Relaxed structures from a DFT study of Mg on Mo's site in MoTe2 (P63/mmc)

They can include metastable forms and reference structures, such as a clean host or a free molecule. Learned potentials proposed many of the starting structures, and made any amorphous part.

A periodic cell (MgMo17Te36, charge -4, net moment 2 μB), relaxed in DD-RSH-CAM with forces of up to 0.10 eV/Å left:
54
Lattice="10.6266 0 0 5.3133 9.2029 0 0 0 14.1809" pbc="T T T"
Te 1.841 0.942 1.734
Te 5.304 0.977 1.67
Te 10.59 4.222 1.733
Te 8.859 7.192 1.692
Te 12.356 7.193 1.703
Te 8.777 0.98 1.764
Te 3.477 4.053 1.847
Te 7.112 4.051 1.835
Te 5.299 7.148 1.797
Mo 3.68 1.901 3.549
Mo 6.929 1.923 3.548
Mg 10.683 2.093 3.547
Mo 5.304 5.102 3.548
Mo 8.851 5.292 3.549
Mo 12.337 5.28 3.549
Mo 7.172 8.074 3.549
Mo 10.597 8.21 3.549
Mo 14.059 8.092 3.55
Te 8.779 0.979 5.333
Te 3.481 4.054 5.251
Te 7.109 4.051 5.26
Te 5.299 7.148 5.302
Te 1.841 0.943 5.361
Te 5.307 0.974 5.428
Te 10.59 4.22 5.365
Te 8.86 7.19 5.406
Te 12.356 7.191 5.395
Te 7.119 2.053 8.831
Te 8.849 5.065 8.806
Te 3.538 2.057 8.864
Te 10.616 2.058 8.853
Te 5.32 5.108 8.867
Te 12.386 5.11 8.866
Te 7.089 8.183 8.887
Te 10.592 8.199 8.92
Te 14.167 8.181 8.858
Mo 8.86 1.029 10.643
Mo 1.74 1.073 10.642
Mo 5.38 1.123 10.645
Mo 3.545 4.101 10.641
Mo 7.119 4.078 10.643
Mo 10.596 4.101 10.644
Mo 8.831 7.012 10.642
Mo 5.303 7.154 10.642
Mo 12.414 7.152 10.641
Te 3.537 2.057 12.423
Te 10.617 2.057 12.433
Te 5.319 5.107 12.416
Te 12.389 5.111 12.417
Te 7.09 8.182 12.397
Te 10.594 8.193 12.366
Te 14.166 8.178 12.424
Te 7.122 2.053 12.459
Te 8.849 5.065 12.479

A periodic cell (MgMo17Te36, net moment 4 μB), relaxed in DD-RSH-CAM:
54
Lattice="10.6266 0 0 5.3133 9.2029 0 0 0 14.1809" pbc="T T T"
Te 1.871 0.905 1.71
Te 5.321 0.996 1.699
Te 10.583 4.261 1.693
Te 8.889 7.184 1.708
Te 12.377 7.189 1.697
Te 8.827 0.998 1.812
Te 3.497 4.067 1.814
Te 7.089 4.092 1.782
Te 5.315 7.153 1.781
Mo 3.62 1.958 3.543
Mo 6.98 2.022 3.541
Mg 10.818 2.187 3.544
Mo 5.305 5.104 3.543
Mo 8.831 5.23 3.542
Mo 12.362 5.232 3.542
Mo 7.166 8.094 3.544
Mo 14.097 8.093 3.545
Mo 10.647 8.196 3.543
Te 8.826 0.998 5.274
Te 3.497 4.066 5.271
Te 7.09 4.091 5.302
Te 5.316 7.152 5.306
Te 1.876 0.902 5.379
Te 5.325 0.994 5.386
Te 10.583 4.257 5.39
Te 8.891 7.181 5.377
Te 12.377 7.185 5.388
Te 3.538 2.042 8.856
Te 7.082 2.041 8.855
Te 10.624 2.043 8.857
Te 5.306 5.108 8.855
Te 8.848 5.11 8.856
Te 12.394 5.11 8.854
Te 7.078 8.174 8.856
Te 10.622 8.178 8.861
Te 14.167 8.18 8.855
Mo 1.773 1.022 10.631
Mo 5.315 1.028 10.631
Mo 8.858 1.025 10.631
Mo 3.541 4.09 10.631
Mo 7.082 4.09 10.631
Mo 10.626 4.096 10.632
Mo 5.312 7.157 10.632
Mo 8.852 7.157 10.631
Mo 12.402 7.159 10.631
Te 3.538 2.042 12.408
Te 7.084 2.041 12.408
Te 10.624 2.043 12.405
Te 5.306 5.107 12.408
Te 8.847 5.11 12.407
Te 12.394 5.11 12.407
Te 7.078 8.174 12.407
Te 10.623 8.177 12.401
Te 14.166 8.179 12.407

A periodic cell (MgMo17Te36, charge -1, net moment 3 μB), relaxed in DD-RSH-CAM:
54
Lattice="10.6266 0 0 5.3133 9.2029 0 0 0 14.1809" pbc="T T T"
Te 1.881 0.918 1.725
Te 5.332 0.979 1.653
Te 10.587 4.261 1.703
Te 8.889 7.189 1.696
Te 12.374 7.2 1.676
Te 8.813 0.99 1.833
Te 3.485 4.06 1.848
Te 7.096 4.082 1.788
Te 5.314 7.154 1.78
Mo 3.681 1.905 3.542
Mo 6.936 2.002 3.544
Mg 10.815 2.196 3.542
Mo 5.323 5.115 3.542
Mo 8.815 5.268 3.542
Mo 12.347 5.295 3.542
Mo 7.176 8.079 3.542
Mo 14.091 8.074 3.542
Mo 10.652 8.202 3.542
Te 3.485 4.059 5.235
Te 8.812 0.991 5.251
Te 7.097 4.083 5.296
Te 5.314 7.153 5.304
Te 1.88 0.917 5.359
Te 5.329 0.976 5.432
Te 10.588 4.259 5.38
Te 8.889 7.187 5.388
Te 12.374 7.198 5.407
Te 3.538 2.043 8.855
Te 7.083 2.043 8.856
Te 10.624 2.044 8.856
Te 5.305 5.108 8.852
Te 8.847 5.109 8.854
Te 12.394 5.109 8.852
Te 7.077 8.174 8.854
Te 10.622 8.179 8.862
Te 14.167 8.181 8.854
Mo 1.774 1.021 10.631
Mo 5.314 1.029 10.634
Mo 8.858 1.024 10.632
Mo 3.541 4.09 10.632
Mo 7.082 4.092 10.632
Mo 10.626 4.097 10.633
Mo 5.312 7.156 10.632
Mo 8.85 7.155 10.632
Mo 12.403 7.157 10.631
Te 3.537 2.042 12.412
Te 7.085 2.042 12.41
Te 10.624 2.043 12.408
Te 5.306 5.107 12.412
Te 8.846 5.109 12.41
Te 12.395 5.109 12.41
Te 7.078 8.174 12.409
Te 10.623 8.175 12.402
Te 14.166 8.179 12.409

A periodic cell (MgMo17Te36, charge -1, net moment 1 μB), relaxed in r2SCAN+rVV10:
54
Lattice="10.6266 0 0 5.3133 9.2029 0 0 0 14.1809" pbc="T T T"
Te 1.862 0.937 1.708
Te 5.325 1.001 1.696
Te 8.802 0.985 1.724
Te 10.604 4.223 1.712
Te 8.885 7.186 1.674
Te 12.389 7.186 1.692
Te 3.506 4.066 1.793
Te 7.099 4.087 1.775
Te 5.316 7.167 1.756
Mo 3.639 1.965 3.542
Mo 6.993 2.002 3.542
Mg 10.682 2.095 3.543
Mo 5.307 5.126 3.543
Mo 12.378 5.248 3.542
Mo 8.83 5.269 3.543
Mo 7.171 8.071 3.541
Mo 14.104 8.105 3.542
Mo 10.632 8.189 3.542
Te 3.505 4.065 5.291
Te 7.099 4.086 5.31
Te 5.317 7.168 5.33
Te 1.863 0.937 5.376
Te 5.326 1 5.389
Te 8.801 0.986 5.358
Te 10.605 4.224 5.375
Te 8.885 7.185 5.41
Te 12.39 7.184 5.392
Te 3.541 2.046 8.835
Te 7.083 2.044 8.835
Te 10.626 2.045 8.838
Te 5.31 5.11 8.836
Te 8.85 5.112 8.834
Te 12.397 5.111 8.832
Te 7.08 8.178 8.837
Te 10.625 8.182 8.847
Te 14.169 8.181 8.834
Mo 1.779 1.022 10.632
Mo 5.315 1.033 10.634
Mo 8.854 1.023 10.632
Mo 3.541 4.09 10.632
Mo 7.086 4.09 10.631
Mo 10.628 4.101 10.631
Mo 5.314 7.16 10.632
Mo 8.85 7.156 10.632
Mo 12.407 7.156 10.631
Te 3.54 2.045 12.431
Te 7.085 2.044 12.431
Te 10.626 2.045 12.424
Te 5.311 5.109 12.427
Te 8.851 5.111 12.427
Te 12.398 5.111 12.428
Te 7.081 8.178 12.428
Te 10.627 8.177 12.418
Te 14.168 8.179 12.428
